Calculated properties

With DFT-PBEsol, we obtain for hexagonal YTlSe2 (P63/mmc) (under biaxial strain of +2% in the (0001) plane) an atomic volume of 28.4 A^3/atom.
With SG4, we obtain for tetragonal Ni4Al (I4/m) an atomic volume of 10.8 A^3/atom.
With LC-ωPBE, we obtain for AlBP2 (P3m1) an atomic volume of 15.4 A^3/atom.
Calculations on hexagonal MgTa3B8 (P6/mmm) with PET-OMat-S (machine-learned potential) yield an atomic volume of 9.3 A^3/atom.
Calculations on monoclinic KClF2 (C2/m) with DFT-r2SCAN yield an atomic volume of 21.2 A^3/atom.
With DFT-r2SCAN, we obtain for tetragonal LaTaAsO (P4/nmm) an atomic volume of 19.4 A^3/atom.
Calculations on monoclinic CuNiO2 (C2/m) (under biaxial strain of +0.5% in the (001) plane) with r²SCAN+rVV10 (remark: doubtful) yield an atomic volume of 9.5 A^3/atom.
Calculations on tetragonal FeRh4 (I4/m) with DFT-r2SCAN (remark: not the ground state) yield an atomic volume of 13.6 A^3/atom.
With optB88-vdW, we obtain for Zn2Al (Fm-3m) an atomic volume of 18.2 A^3/atom.
With r²SCAN+SOC, we obtain for orthorhombic MoPt2 (Immm) (uniaxially strained by -1% along [010]) an atomic volume of 15.0 A^3/atom. In experiments on unstrained MoPt2 (Immm), the volume is 15.06 Å³/atom (diffraction).
Calculations on rhombohedral LaPtAuIn (R3m) with SevenNet-l3i5 (machine-learned potential) yield an atomic volume of 23.7 A^3/atom.
With vdW-DF-cx, we obtain for hexagonal Zr3Cu2AuAl3 (P-62m) an atomic volume of 17.1 A^3/atom.
Calculations on monoclinic BaCdSn2Te4 (P2/m) with r²SCAN+SOC yield an atomic volume of 34.5 A^3/atom.
With DFT-HSE06, we obtain for tetragonal Ta8CoSi3 (P422) an atomic volume of 15.9 A^3/atom.
With HSE06+D3, we obtain for rhombohedral beryllium monosulfide (R-3m) an atomic volume of 15.6 A^3/atom.
Calculations on monoclinic InNbS4 (P2/c) with DFT (LDA) yield an atomic volume of 20.4 A^3/atom.
Calculations on Mg2Zn3S4Se (Imm2) with PET-OMat-S (machine-learned potential) yield an atomic volume of 22.0 A^3/atom.
Calculations on Mo2SeTe3 (Pm) (+3% uniaxial strain along [100]) with DFT (LDA) yield an atomic volume of 23.2 A^3/atom.
With MACE-MPA-0 (machine-learned potential), we obtain for SrZn2GaSi (I4mm) (+2.4% uniaxial strain along [100]) an atomic volume of 20.4 A^3/atom.
Calculations on Sc2Si2S7 (C2/m) with AM05 yield an atomic volume of 21.9 A^3/atom.
Calculations on rhombohedral KRb2BiF6 (R3) with DFT (LDA) yield an atomic volume of 19.8 A^3/atom. Experimentally, KRb2BiF6 (Fm-3m) has a volume of 20.56 Å³/atom (diffraction).
Calculations on RbBa2TlI6 (R3) with DFT-r2SCAN yield an atomic volume of 54.0 A^3/atom.
Calculations on cubic platinum digermanide (Fm-3m) with DFT-HSE06 yield an atomic volume of 18.1 A^3/atom. In experiments on PtGe2 (Pnnm), the volume is 17.39 Å³/atom (diffraction).
With WC, we obtain for Lu2RuNi3 (R-3m) (-3.6% biaxial strain in the (10-10) plane) an atomic volume of 14.2 A^3/atom.
Calculations on CdGaAsSe (R3m) with DFT-HSE06 yield an atomic volume of 25.7 A^3/atom.
With DFT-r2SCAN, we obtain for ScAlN2 (P4/mmm) an atomic volume of 10.1 A^3/atom.
Calculations on tetragonal dipalladium silicide (I4/mmm) with DFT-r2SCAN yield an atomic volume of 14.0 A^3/atom. When Pd2Si (P-62m) is measured, the volume is 13.94 Å³/atom (diffraction).
Calculations on trigonal Ag2GeSTe2 (P3m1) with PET-OMat-S (machine-learned potential) yield an atomic volume of 23.2 A^3/atom.
Calculations on orthorhombic ruthenium diboride with DFT-r2SCAN yield an atomic volume of 9.0 A^3/atom. In the lab, it shows a volume of 8.97 Å³/atom (diffraction).
Calculations on rhombohedral diindium trisulfide (R-3) with MACE-MPA-0 (machine-learned potential) yield an atomic volume of 23.5 A^3/atom. When In2S3 (R-3c) is measured, the volume is 21.83 Å³/atom (diffraction).
Calculations on monoclinic Al4InNPAs3 (Cm) with DFT-PBEsol yield an atomic volume of 20.4 A^3/atom.
With DFT-r2SCAN, we obtain for tetragonal MgCd5Zn4Sn2 (I4/mmm) an atomic volume of 20.2 A^3/atom.